Calculated properties

PBEsol predicts that KCuTiN₂ in P4̄m2, #115 (-0.5% biaxial strain parallel to (001)) has a volume of 15.4 Å³/atom. PBEsol predicts that ilmenite-type ZnTiO₃ has a volume of 10.2 Å³/atom. PBE gives LaZnNO in P4/nmm, #129 a volume of 14.9 Å³/atom. SevenNet-0 (machine-learned potential) gives ordered K₀.₅Li₀.₅NbO₃ in R32, #155 (under 3 GPa) a volume of 12.3 Å³/atom. Measurements on Co (Fm-3m) find a volume of 11.13 Å³/atom (diffraction). PET-OMat-S (machine-learned potential) predicts that Co in I4/mmm, #139 has a volume of 11.0 Å³/atom. PBE predicts that GeHf₂N₄ in Pm, #6 has a volume of 15.1 Å³/atom. rigid-ion Morse (force field) predicts that MgZn7O8 in Pm (-1.6% uniaxial strain along [010]) has a volume of 11.6 Å³/atom. r2SCAN+D4 gives ordered AlSe₀.₅S₀.₅ in P6̄m2, #187 (+0.8% biaxial strain parallel to (0001)) a volume of 23.7 Å³/atom. PBE gives Sr₂ZrPbO₆ in C2/m, #12 a volume of 14.6 Å³/atom. PBEsol gives LiNbNCl in P6̄m2, #187 a volume of 13.1 Å³/atom. Experiment gives unstrained BaTiO3 (P4mm) a volume of 12.85 Å³/atom (diffraction). PBE predicts that tetragonal BaTiO₃ (-1% uniaxial deformation along [100]) has a volume of 13.4 Å³/atom. Experimentally, SiS2 (I-42d) has a volume of 21.34 Å³/atom (diffraction). PBEsol gives SiS₂ in P4₂/mnm, #136 a volume of 17.1 Å³/atom. PBE+D3(BJ) gives NbMoS2Se2 in P3m1 a volume of 19.2 Å³/atom. PBE predicts that ordered SrHf₀.₅Ti₀.₅O₃ in P4/mmm, #123 (under 3 GPa) has a volume of 13.0 Å³/atom. Experiment gives Nb (Im-3m) a volume of 18.56 Å³/atom (diffraction). PBEsol+SOC gives Nb in Im-3m a volume of 17.7 Å³/atom. PBEsol predicts that FeCoSi₄ in R3̄m, #166 (+1.2% uniaxial deformation along [11̄00]) has a volume of 12.7 Å³/atom. GFN1-xTB (tight binding) predicts that Pb₃SnSe₄ in P4/mmm, #123 has a volume of 25.0 Å³/atom. PBE predicts that Li₈CoSe₆ in P6₃cm, #185 (remark: not the ground state) has a volume of 20.7 Å³/atom. PBEsol predicts that ordered Sn₀.₅Ge₁.₅SiN₄ in Imm2, #44 (+2% biaxial strain parallel to (001)) has a volume of 10.2 Å³/atom. rev-vdW-DF2 gives Ga2SbCl in P-6m2 (at 2 GPa) a volume of 25.3 Å³/atom. When unstrained NiFe (P4/mmm) is measured, the volume is 11.49 Å³/atom (diffraction). EAM (force field) predicts that NiFe in R3̄m, #166 (+0.5% biaxial strain parallel to (0001)) has a volume of 11.3 Å³/atom. SevenNet-0 (machine-learned potential) predicts that ordered Cd₀.₂₅Hg₀.₂₅Zn₀.₅S in P3m1, #156 (+1.2% biaxial strain parallel to (0001)) has a volume of 23.7 Å³/atom. MACE-MPA-0 (machine-learned potential) gives PtNiSi2 in Pmc21 (+1% uniaxial strain along [010]) a volume of 13.7 Å³/atom. PBE predicts that VWCO in R3m has a volume of 10.6 Å³/atom.